GGA-PBE run on Sc2YN3 (C2/m, #12), point defect Cd_{Sc} (site 1 of 3), 1/8 substitution finished: cell length a = 17.19 Å, b lattice parameter = 3.311 Å, unit cell dimension c = 5.706 Å, mean dopant-site bond length (CN = 6) = 2.450 Å, relative change in volume per atom = 1.592 %
PET-OMAD-S+D3(BJ) (machine-learned potential) run on MgZnCl4 (C2/m) finished: lowest optical phonon frequency at Γ (imaginary shown as negative) = 89.33 cm^-1
rev-vdW-DF2 run on PbBrI (R3m, #160), 2D slab, 1-layer slab (remark: doubtful) finished: EA = 4.02 eV
PBE+D3(BJ) run on SnGeSb4Te8 (Cm, #8) finished: average volume per atom = 31.0 Å³ per atom
PW91 run on Au (Im-3m, #229), (0 0 1) facet, t_film = 8.3 Å (remark: doubtful: it includes the strain energy of another functional's geometry) finished: surface energy = 1.03 J/m² [experiment: Au (Fm-3m): mean surface energy = 1.4 J/m² (solid-vapor)]
PBE0@PBE run on As2Te3 (C2/m) finished: calculated minimum direct band gap = 1.304 eV [experiment: band gap = 1.0 eV (monoclinic, 0 K)]
optB88-vdW run on GeBiSbTe4 (R3m) finished: calculated minimum direct band gap = 0.404 eV [experiment: GeBiSbTe4 (trigonal, R-3m): band gap = 0.2 eV]
r2SCAN+rVV10 run on BiSb3Te6 (Cm, #8), point defect V_{Te}^× (site 2 of 6), periodic cell with 30 atoms finished: calculated occupied-unoccupied gap = 0.038 eV
GGA-PBEsol run on MgO (Fm-3m) finished: average volume per atom = 9.4 Å³ per atom [experiment: volume = 9.34 Å³/atom (296 K, diffraction)]
GGA-PBEsol run on rock-salt PbSe finished: average volume per atom = 28.4 Å³ per atom [experiment: volume = 28.71 Å³/atom (diffraction)]
GGA-PBEsol run on Cs2SnBr3I3 (Fmm2) finished: formation energy from the elements = -1.26 eV/atom
HSE06@PBE run on ordered GaTe0.5Se0.5 (P-3m1, #164), 2D slab, 1-layer slab (remark: doubtful) finished: EA = 3.86 eV
GFN1-xTB (tight binding) run on hexagonal diamond Si (P63/mmc, #194) finished: average volume per atom = 22.0 Å³ per atom [experiment: Si (Fd-3m): volume = 20.02 Å³/atom (300 K, diffraction)]
GGA-PBE run on Nb2CN (R-3m, #166), (10-10) facet, t_film = 5.4 Å finished: work function = 3.92 eV
r²SCAN run on zinc-blende HgSe (F-43m, #216) finished: highest Γ-point phonon frequency of the simulation cell = 164.9 cm^-1
GGA-PBE run on ZnSiSe3 (R3c, #161), (11-20) facet, t_film = 9.7 Å (remark: doubtful: the cells may differ in a second way, such as a distortion that only some of them made, so their differences needn't come from the stated change) finished: EA = 3.97 eV
LDA run on ordered Sn0.5Ge0.5S (Pmc21, #26), 2D slab, 1-layer slab (remark: doubtful: it includes the strain energy of another functional's geometry) finished: formation energy from the elements = -0.32 eV/atom
GGA-PBEsol run on Ti4Hf2C3N3 (Cm, #8) finished: DOS near E_F (about ±0.4 eV) = 0.301 states/eV per atom
GGA-PBEsol run on NbTaSi2C4 (P3m1, #156), point defect Ta_{i}^×, periodic cell with 32 atoms finished: largest atomic shift in the host crystal = 1.572 Å
PBEsol+D3(BJ) run on Al4P2AsSb (R3m, #160) finished: calculated VBM–CBM gap = 0.20 eV
GGA-PBE run on CdAg2 (P63/mmc, #194) finished: density = 9.082 g cm⁻³, average nearest-neighbor distance ⟨d_NN⟩ = 2.874 Å, cell length a = 5.647 Å, unit cell dimension c = 8.692 Å, mean interatomic distance between silver and its 6 nearest neighbouring atoms = 2.784 Å
GGA-PBEsol run on VWHfC3 (P3m1, #156) finished: DOS near E_F (about ±0.2 eV) = 0.451 states/eV per atom
LDA run on ordered Cd0.5Zn0.5Te (P3m1, #156), (11-20) facet, t_film = 6.6 Å (remark: doubtful: it includes the strain energy of another functional's geometry) finished: surface energy = 0.34 J/m²
GGA-PBEsol run on HfO2, (100) film, about 10 Å thick, with S for the outermost O finished: calculated VBM–CBM gap = 1.97 eV